compound; symmetry; system; theory; remark; result; experiment
MnFeNiGa; F-43m; -; SCAN; -; "density of states within about 0.2 eV of the Fermi energy 0.541 states/eV per atom; ⟨vF⟩ 2.270 10⁵ m/s; spin polarisation near the Fermi level 68.86 %; maximum site-projected spin moment 3.167 μ_B"; -
Ge2Se; Cmcm; at 2 GPa; MS-PBEl; -; density of states within about 0.2 eV of the Fermi energy 0.036 states/eV per atom; -
La₂PtGe; Amm2, #38; -; HSE06 hybrid DFT; -; "density of states within about 0.2 eV of the Fermi energy 0.305 states/eV per atom; ⟨vF⟩ 4.560 10⁵ m/s; arithmetic mean of the Voigt and Reuss shear moduli 28.90 GPa; isotropic Young's modulus in the Voigt–Reuss–Hill (VRH) scheme 76.64 GPa; Poisson's ratio (Hill) 0.326; longitudinal wave velocity of the polycrystalline aggregate 3.619 km s⁻¹"; -
δ-Pd₂Al₃; -; -; HSE12s; -; density of states within about 0.2 eV of the Fermi energy 0.208 states/eV per atom; -
Ag₄SnSb; P4/mmm, #123; +1% biaxial strain parallel to (110); PBEsol+SOC; -; density of states within about 0.2 eV of the Fermi energy 0.335 states/eV per atom; -
ZnPtSn; F-43m; on the lattice of MgPtSn; HSE06 hybrid DFT; -; "density of states within about 0.2 eV of the Fermi energy 0.344 states/eV per atom; ⟨vF⟩ 12.24 10⁵ m/s"; -
In4GaAsSb4; R3m; -; DFT-LDA; -; density of states within about 0.2 eV of the Fermi energy 0.055 states/eV per atom; -
Hf₃TiC₄; Pmmm, #47; -; DFT-LDA; -; density of states within about 0.2 eV of the Fermi energy 0.140 states/eV per atom; -
MgTi₂Sn; P4/mmm, #123; -; HSE06 hybrid DFT; -; "density of states within about 0.2 eV of the Fermi energy 0.612 states/eV per atom; ⟨vF⟩ 4.269 10⁵ m/s"; -
WRh; Pmma, #51; -1.2% biaxial strain parallel to (010); optB88-vdW; -; "density of states within about 0.2 eV of the Fermi energy 0.713 states/eV per atom; ⟨vF⟩ 5.292 10⁵ m/s"; -
Na₂MoBr₆; R-3, #148; -1.5% uniaxial strain parallel to [11-20]; rVV10; -; "density of states within about 0.2 eV of the Fermi energy 0.601 states/eV per atom; spin polarisation near the Fermi level 100 %; maximum site-projected spin moment 1.659 μ_B; energy relative to the unstrained structure 0.467 meV/atom; σ (uniaxial, tension positive) -0.361 GPa"; -
tantalum(IV) sulfide; R-3m, #166; -; HSE06 hybrid DFT; -; "density of states within about 0.2 eV of the Fermi energy 0.436 states/eV per atom; ⟨vF⟩ 6.103 10⁵ m/s"; -
Ta2WTiC4; Cmmm; -; OFR2; -; density of states within about 0.2 eV of the Fermi energy 0.311 states/eV per atom; -
Ti₂V₂Ru; R-3m, #166; -; LDA (VWN); -; density of states within about 0.2 eV of the Fermi energy 1.226 states/eV per atom; -
Ba₂Zn₄AlGaCd₂; Amm2, #38; -; r2SCAN meta-GGA; -; density of states within about 0.2 eV of the Fermi energy 0.444 states/eV per atom; -
CsCl-type ruthenium monosilicide; Pm-3m, #221; -3.6% uniaxial strain parallel to [111]; DFT-LDA; -; density of states within about 0.2 eV of the Fermi energy 0.096 states/eV per atom; -
InAl₂; I4/mmm, #139; -; DFT (PBEsol); -; "density of states within about 0.2 eV of the Fermi energy 0.448 states/eV per atom; direction-averaged Drude plasma frequency 11.44 eV; unscreened plasma energy in the basal plane 11.79 eV; c-axis Drude plasma frequency 10.70 eV; orientationally averaged ρλ figure of merit 5.775 10⁻¹⁶ Ω m²; ρλ figure of merit for basal-plane transport 5.452 10⁻¹⁶ Ω m²"; -
TiCu₄; I4/m, #87; -; AM05; -; density of states within about 0.2 eV of the Fermi energy 0.517 states/eV per atom; -
BaPtSb₂; P2/m, #10; -; BEEF-vdW; -; "density of states within about 0.2 eV of the Fermi energy 0.155 states/eV per atom; ⟨vF⟩ 5.607 10⁵ m/s"; -
Sc2FeAuC; P4/mmm; at 4 GPa; r2SCAN+rVV10; -; density of states within about 0.2 eV of the Fermi energy 0.592 states/eV per atom; -
ScHfSb; P4/nmm, #129; -; HSE06 hybrid DFT; -; density of states within about 0.2 eV of the Fermi energy 0.619 states/eV per atom; -
Ti₄GaSi; I422, #97; -; WC; -; density of states within about 0.2 eV of the Fermi energy 0.903 states/eV per atom; -
Mo₂H; C2/m, #12; -; r2SCAN+SOC; -; "density of states within about 0.2 eV of the Fermi energy 0.674 states/eV per atom; ⟨vF⟩ 5.229 10⁵ m/s"; -
HfPdNi₂Ge₂; P4mm, #99; +3% biaxial strain parallel to (001); r2SCAN meta-GGA; -; "density of states within about 0.2 eV of the Fermi energy 0.868 states/eV per atom; direction-averaged Drude plasma frequency 4.030 eV; unscreened plasma energy in the basal plane 4.313 eV; c-axis Drude plasma frequency 3.396 eV; orientationally averaged ρλ figure of merit 10.24 10⁻¹⁶ Ω m²; ρλ figure of merit for basal-plane transport 9.525 10⁻¹⁶ Ω m²"; -
XA-type Fe₂CoSi; -; +1.5% biaxial strain parallel to (001), zero out-of-plane strain; SCAN; -; "density of states within about 0.2 eV of the Fermi energy 0.382 states/eV per atom; ⟨vF⟩ 4.266 10⁵ m/s; spin polarisation near the Fermi level 48.12 %; maximum site-projected spin moment 2.794 μ_B"; -
Si₂CGe; Pmn2₁, #31; -; DFT (PBEsol); -; density of states within about 0.2 eV of the Fermi energy 0.171 states/eV per atom; -
Sr2LuWO6; C2/m; +6.75% shear strain between [100] and [010]; DFT (PBEsol); -; "density of states within about 0.2 eV of the Fermi energy 0.337 states/eV per atom; energy relative to the unstrained structure 10.04 meV/atom; shear stress σs 3.982 GPa"; -
CuAg₂In; I4/mmm, #139; -; DFT-LDA; -; "density of states within about 0.2 eV of the Fermi energy 0.286 states/eV per atom; ⟨vF⟩ 12.20 10⁵ m/s"; -
NiAgZn5; P4/mmm; -; DFT-LDA; -; density of states within about 0.2 eV of the Fermi energy 0.362 states/eV per atom; -
BaMn2P2; P-3m1; -; LDA+U; -; "density of states within about 0.2 eV of the Fermi energy 0.768 states/eV per atom; spin polarisation near the Fermi level -2.37 %; maximum site-projected spin moment 1.590 μ_B"; BaMn2P2 (ThCr2Si2-type tetragonal, I4/mmm): ordered moment 4.2 μB (powder, for Mn, neutron diffraction)
Ti₂Sn; P6₃/mmc, #194; external pressure of 8 GPa; DFT-LDA; doubtful: the average over energy may be far from the value at the Fermi level itself, and can even change the other way; density of states within about 0.2 eV of the Fermi energy 0.592 states/eV per atom; -
YCuSn; P4/nmm; -; HISS+SOC; -; density of states within about 0.2 eV of the Fermi energy 0.202 states/eV per atom; -